Mg2SeTe (R3m); PET-OMat-S (machine-learned potential); volume 30.6 Å^3/atom
Ti4Ru3Cu (Pmmm); r²SCAN; volume 14.4 Å^3/atom
Fe2CoIr6 (P-31m); PET-OMat-S (machine-learned potential); volume 13.7 Å^3/atom
SrPbTi2O6 (Pmm2); PET-OMat-S (machine-learned potential) (remark: doubtful: it relaxed to a cell whose proportions differ from the given one's by over 8%); volume 13.9 Å^3/atom
Sr2Zn4InGaGe2 (Amm2); HSE; volume 21.5 Å^3/atom
InGa4As2Sb3 (R3m), +1.5% uniaxial strain parallel to [0001]; HISS; volume 27.3 Å^3/atom
GaAl3N2As2 (P3m1); optB88-vdW; volume 17.1 Å^3/atom
Au2AgIn2Sn (P-4m2), -2.25% biaxial strain in the (001) plane; HSE12s; volume 23.2 Å^3/atom
InSb3N2As2 (P3m1); r²SCAN; volume 26.9 Å^3/atom
1T-PdSe2 (P-3m1), at 5 GPa; LDA; volume 17.7 Å^3/atom [observed: PdSe2 (Pbca) at ambient pressure: volume = 21.20 Å³/atom (diffraction)]
GeSnS2Te2 (P3m1); r2SCAN+D3(BJ); volume 25.9 Å^3/atom
MgScCu (P-62m); vdW-DF3-opt1; volume 18.0 Å^3/atom